{"compound": "Ti2NbCN2", "space_group": "P-3m1", "system": "-3% biaxial strain in the (0001) plane", "method": "GGA-PBEsol", "cell volume per atom [Å3/atom]": 10}
{"compound": "Si5GeN8", "space_group": "No. 6", "system": "-1.5% axial strain in the [100] direction", "method": "GGA-PBEsol", "calculated band-gap energy [eV]": 3.9}
{"compound": "MoSSe", "system": "nanosheet, under an in-plane biaxial strain of +2%", "method": "GFN1-xTB (tight binding)", "remark": "without LO-TO splitting", "highest optical phonon frequency at Γ [cm^-1]": 363}
{"compound": "Ga5P4As", "space_group": "No. 160", "method": "GGA-PBE", "remark": "without LO-TO splitting", "highest optical phonon frequency at Γ [cm^-1]": 368}
{"compound": "ZrHfSe6", "system": "nanosheet, under an in-plane biaxial strain of +1%", "method": "GGA-PBE", "remark": "doubtful", "conduction band minimum below the vacuum level [eV]": 4.9}
{"compound": "HfZrGe2O8", "space_group": "Pmmm", "method": "r2SCAN+rVV10", "formation enthalpy [eV atom⁻¹]": -2.7}
{"compound": "KScPBr", "space_group": "R3m", "method": "MACE-MPA-0 (machine-learned potential)", "single-crystal elastic constant C44 [GPa]": 15.83, "ν_VRH": 0.285, "polycrystalline longitudinal sound velocity [km s⁻¹]": 4.568, "polycrystalline transverse sound velocity [km s⁻¹]": 2.506, "Debye temperature Θ_D from the average sound velocity [K]": 275.6}
{"compound": "Co3La2", "space_group": "No. 64", "method": "MACE-MPA-0 (machine-learned potential)", "cell volume per atom [Å3/atom]": 19, "measured": "volume 19.59 Å³/atom (diffraction)"}
{"compound": "TlGaS2", "system": "sheet, +1% biaxial strain in its plane", "method": "HSE06@PBE", "remark": "doubtful", "valence band maximum below the vacuum level [eV]": 7.2}
{"compound": "Zr2PbCaO6", "space_group": "No. 25", "method": "MACE-MPA-0 (machine-learned potential)", "cell volume per atom [Å3/atom]": 15}
{"compound": "Al4As3P", "space_group": "P-43m", "method": "HSE06", "calculated band-gap energy [eV]": 2.1}
{"compound": "Al3Ir", "space_group": "No. 166", "method": "LAK", "mean density of states in a window of roughly ±0.2 eV centred on E_F [states/eV per atom]": 0.361}
{"compound": "Sr2ZnS3", "space_group": "Pnma", "system": "+2.4% biaxial strain in the (001) plane, other dimensions held", "method": "GGA-PBE", "harmonic mean of the directional hole effective masses [mₑ]": 0.642, "ΔE vs. the undeformed cell [meV per atom]": 8.191, "mean in-plane normal stress in the tension-positive convention [GPa]": 2.257}
{"compound": "CaMgSnO4", "space_group": "I4mm", "method": "GGA-PBEsol", "CBM effective mass [mₑ]": 0.31}
{"compound": "MnLiF3", "space_group": "No. 148", "system": "-0.5% (11-20) biaxial strain", "method": "r²SCAN", "magnetic moment [Bohr magnetons per atom]": 0.0}
{"compound": "B6NP3Sb2", "space_group": "P3m1", "method": "r²SCAN", "formation enthalpy [eV atom⁻¹]": 0.1}